cubic Pb2Si (Fm-3m, cubic)
functional: DFT (LDA)
V/N: 28.0 A^3/atom

3C-SiC (F-43m, cubic), [110] axis strained uniaxially by +1%
functional: Vashishta (force field)
V/N: 10.4 A^3/atom
observed: unstrained SiC (F-43m): volume = 10.35 Å³/atom (diffraction)

cubic Li2PtCl6 (Fm-3m, cubic)
functional: DFT-PBEsol
V/N: 23.0 A^3/atom

tetragonal NiSi3P4 (I-42m, tetragonal), biaxial ε∥ = -1%, (001) plane
functional: DFT-PBEsol
V/N: 17.1 A^3/atom
observed: unstrained NiSi3P4 (I-42m): volume = 17.22 Å³/atom (diffraction)

wurtzite ZnSe (P63mc)
functional: DFT-PBE
V/N: 23.5 A^3/atom
observed: volume = 22.39 Å³/atom (diffraction)

smithsonite (ZnCO3) (R-3c), at 2.5 GPa
functional: DFT-PBEsol
V/N: 9.2 A^3/atom
observed: ZnCO3 (R-3c) at ambient pressure: volume = 9.39 Å³/atom (diffraction)

ceria (CeO2) (Fm-3m, cubic)
functional: WC
V/N: 13.2 A^3/atom
observed: volume = 13.18 Å³/atom (298 K, diffraction)

cubic K3Sb (Fm-3m)
functional: DFT-PBEsol
V/N: 37.0 A^3/atom
observed: volume = 38.29 Å³/atom (diffraction)